Calculated properties

1. Ga₅Ru₄Ti [Cmmm]: r2SCAN mean atomic volume 13.9 Å³/atom
2. NiMn₃Sb₃ [Pnma]: r2SCAN mean atomic volume 18.9 Å³/atom
3. LaCsSi₂Te₂O₁₂ [P-3]: PBEsol mean atomic volume 14.3 Å³/atom
4. Ga₃₂IrAs₇P₂₄ [P-43m]: r²SCANh mean atomic volume 20.7 Å³/atom
5. Al₁₅ScGd₁₆O₄₇ [P1]: r2SCAN mean atomic volume 10.6 Å³/atom
6. rock-salt vanadium monocarbide, treated as non-magnetic: r2SCAN mean atomic volume 8.9 Å³/atom [experimental value: VC (Fm-3m): volume 9.14 Å³/atom (diffraction)]
7. Y2MnIr2 [Immm]: r2SCAN mean atomic volume 20.3 Å³/atom
8. 3R-copper(I) aluminate: r²SCANh mean atomic volume 9.8 Å³/atom [experimental value: volume 10.04 Å³/atom (diffraction)]
9. Y₃AsSe₃ [Immm]: r²SCAN+rVV10 mean atomic volume 27.6 Å³/atom
10. ScAuMgO₃ [R-3m]: r2SCAN mean atomic volume 13.1 Å³/atom
11. TcNiSbO₇ [P-3]: r²SCAN+U+rVV10 mean atomic volume 13.1 Å³/atom
12. Cu2NiSi [Cmce]: r2SCAN mean atomic volume 11.3 Å³/atom
13. Ir₂BaO₆ [P-31m]: r2SCAN mean atomic volume 15.1 Å³/atom
14. Mo₇Se₈ [P3₁]: r2SCAN mean atomic volume 21.1 Å³/atom
15. SrIr2S4 [P21/m]: r²SCANh mean atomic volume 21.2 Å³/atom
16. SnY₁₄Li₂Si₁₅ [Pmm2]: r2SCAN mean atomic volume 21.7 Å³/atom